formula & space group & system & observed & theory & remark & result \\
\hline
Zn$_2$Au$_2$Ba$_3$P$_4$ & P$\bar{3}$m1 & at 2 GPa & - & hybrid DFT (HSE06) & - & theoretical band-gap energy 0.00 eV \\
LiH3O2 & C2/m & +0.75% biaxial strain in the (001) plane & unstrained LiH3O2 (C2/m): volume 7.59 Å³/atom (diffraction) & r2SCAN+D3(BJ) & - & mean atomic volume 7.2 Å³ per atom \\
Ga$_3$ZnFe$_4$ & R$\bar{3}$m & - & - & DFT (r2SCAN) & - & electronic density of states near the Fermi level (within about 0.2 eV) 0.664 states/eV per atom; electron spin polarization in an energy window around E$_F$ -62.26 %; largest local spin magnetic moment μ$_{spin}$ 2.647 μ_B \\
C12H12Cl4AuN2 & P-1, no. 2 & - & - & rVV10 & - & electronic density of states near the Fermi level (within about 0.4 eV) 0.112 states/eV per atom \\
Sn$_2$AlAu$_9$ & P4/mmm & - & - & DFT (r2SCAN) & - & density ρ 15.37 g/cc; mean nearest-neighbour distance 2.891 Å; cell length a 4.169 Å; c lattice constant 12.66 Å; mean bond length between the Au site and its 12 nearest neighbours 2.961 Å \\
cesium hexafluorouranate(V) & R$\bar{3}$ & - & - & HISS & - & isotropic shear modulus μ (Hill approximation) 5.21 GPa; isotropic Young's modulus in the Voigt–Reuss–Hill (VRH) scheme 12.82 GPa; elastic constant C$_{11}$ 21.25 GPa; elastic constant C$_{12}$ 5.10 GPa; elastic constant C$_{13}$ 1.81 GPa; elastic constant C$_{33}$ 13.90 GPa \\
C$_5$H$_4$N$_2$O$_2$ & P2$_1$/m & - & - & DFT (PBEsol) & - & theoretical min. direct gap 2.657 eV \\
YGdP$_2$ & R$\bar{3}$m & -2.4% biaxial strain in the (0001) plane & - & DFT (PBEsol) & - & cell length a 3.884 Å; c lattice constant 19.87 Å; density ρ 5.911 g/cc; mean nearest-neighbour distance 2.785 Å; d$_{min}$(P–first shell) 2.782 Å; first-shell P bond distance (max.) 2.793 Å \\
TlInF$_6$ & R$\bar{3}$ & - & - & WC & doubtful: it includes the strain energy of another functional's geometry & E$_{form}$ -2.12 eV/atom \\
HfBa$_2$GeO$_6$ & P4/mmm & - & - & SevenNet-l3i5 (machine-learned potential) & - & isotropic shear modulus μ (Hill approximation) 100.4 GPa; isotropic Young's modulus in the Voigt–Reuss–Hill (VRH) scheme 246.7 GPa; elastic constant C$_{11}$ 281.6 GPa; elastic constant C$_{12}$ 88.30 GPa; elastic constant C$_{13}$ 90.61 GPa; elastic constant C$_{33}$ 261.9 GPa \\
In7N3As3Sb & Imm2 & - & - & SG4 & doubtful: it includes the strain energy of another functional's geometry & E$_{form}$ 0.15 eV/atom \\
Al$_2$PtCo$_3$Ir$_2$ & Pmmm & - & - & DFT (PBEsol) & - & B$_0$ 221 GPa \\
AlB2-type plutonium diboride & - & - & volume 11.57 Å³/atom (diffraction) & DFT (PBEsol) & not the ground state & mean atomic volume 11.0 Å³ per atom \\
GaAu$_2$Mg & Fm$\bar{3}$m & - & - & WC & - & lowest zone-center optical phonon frequency (negative if imaginary) 79.90 cm-1 \\
AlF$_2$Br & C2/m & - & - & HSE06+D3 & - & average distance from the F site to its first coordination shell 1.748 Å \\
BaSrCo4O8 & P-3 & -1.5% uniaxial strain along [0001] & - & DFT (r2SCAN) & - & largest local spin magnetic moment μ$_{spin}$ 2.557 μ_B \\
Mo$_7$Ta & P4/mmm & -0.8% uniaxial strain along [110] & - & DFT (PBEsol) & doubtful & electronic density of states near the Fermi level (within about 0.2 eV) 0.526 states/eV per atom \\
NiY$_8$ & P$\bar{6}$2m & - & - & DFT (PBEsol) & - & electronic density of states near the Fermi level (within about 0.2 eV) 1.274 states/eV per atom \\
C$_6$H$_8$N$_{10}$O$_{10}$ & P$\bar{1}$ & -0.8% biaxial strain in the (010) plane & - & rVV10 & - & elastic strain energy 0.149 meV per atom; avg. in-plane stress (+ = tension) -0.349 GPa \\
BaSrCo$_4$P$_8$ (barium strontium cobalt phosphide) & P4/mmm & - & - & DFT (PBEsol) & - & electronic density of states near the Fermi level (within about 0.4 eV) 0.574 states/eV per atom \\
C$_2$N$_4$O$_4$S$_3$ & C2/c & at 4.5 GPa & - & rVV10 & without LO-TO splitting & ω$_{max}$(Γ) 1470 cm-1 \\
Ni6Cu5Al & Immm & -2% uniaxial strain along [010] & - & PET-OMat-S (machine-learned potential) & - & elastic strain energy 0.830 meV per atom; uniaxial stress σ (positive in tension) -1.079 GPa \\
SnAlAuSe$_4$ & I$\bar{4}$ & - & - & hybrid DFT (HSE06) & - & mean atomic volume 27.0 Å³ per atom \\
C$_4$H$_{10}$N$_4$O$_2$ & P$\bar{1}$ & - & volume 8.77 Å³/atom (295 K, diffraction) & PET-OMat-S+D3(BJ) (machine-learned potential) & - & mean atomic volume 8.3 Å³ per atom \\
Al$_2$Au$_2$Ba & P4/nmm & at 1 GPa & - & DFT (PBEsol) & - & electronic density of states near the Fermi level (within about 0.2 eV) 0.592 states/eV per atom \\
Al$_2$NiIr$_2$MnHf$_2$ & P$\bar{4}$m2 & - & - & hybrid DFT (HSE06) & - & B$_0$ 203 GPa \\
Ge$_2$Si & I4/mcm & - & - & DFT (PBEsol) & - & E$_{form}$ 0.33 eV/atom \\
Si$_2$GeSn & Pmm2 & +1.5% biaxial strain in the (001) plane & - & DFT-LDA & - & elastic strain energy 3.915 meV per atom; avg. in-plane stress (+ = tension) 1.760 GPa \\
TaNbMo14 & Cmmm & - & - & DFT (PBEsol) & - & mean atomic volume 15.6 Å³ per atom \\
disodium oxide & Fd$\bar{3}$m & -2% biaxial strain in the (111) plane & - & hybrid DFT (HSE06) & - & theoretical min. direct gap 2.369 eV; elastic strain energy 1.982 meV per atom; avg. in-plane stress (+ = tension) -0.384 GPa \\
ZrHfSeO$_5$ & Pm & - & - & MACE-MPA-0 (machine-learned potential) & doubtful: it includes the strain energy of another functional's geometry & E$_{form}$ -2.37 eV/atom \\
Sn$_4$Ag$_4$EuSr & P4mm & - & - & SevenNet-l3i5 (machine-learned potential) & - & mean atomic volume 25.8 Å³ per atom \\